DFT results

Compound & Symmetry & System & Functional & Computed band gap [eV] & experiment \\
\hline
Sr$_2$PdLiAs$_2$ & P-6m2, #187 & +1% [010] uniaxial strain & LDA & 0.00 & - \\
Se & C2221 & -1% uniaxial strain along [010] & HSE06+D3(BJ) & 1.61 & unstrained Se (hexagonal (grey, metallic), P3121): band gap 1.79 eV (300 K) \\
Ti3Co7 & C2/m & at 2.5 GPa & GGA-PBEsol & 0.00 & - \\
anti-K2NiF4-type Ca$_4$As$_2$O & - & biaxially strained by +1.5% in the (100) plane, cell otherwise fixed & HSE & 1.99 & - \\
TiSn$_3$S$_4$Te$_4$ & C2, #5 & +1.5% isotropic strain within the (100) plane & GGA-PBEsol & 0.00 & - \\
C$_5$FeS$_5$ & C2/c, #15 & at 6 GPa & HSE12 & 2.25 & - \\
NaBiS$_2$ & R-3m, #166 & initial structure: P-3m1 & HSE & 2.15 & NaBiS2 (alloy, Fm-3m): band gap 1.4 eV (nanostructure, optical absorption) \\
MgHg$_3$S$_4$ & R3m, #160 & +2.4% isotropic strain within the (0001) plane & HSE & 0.88 & - \\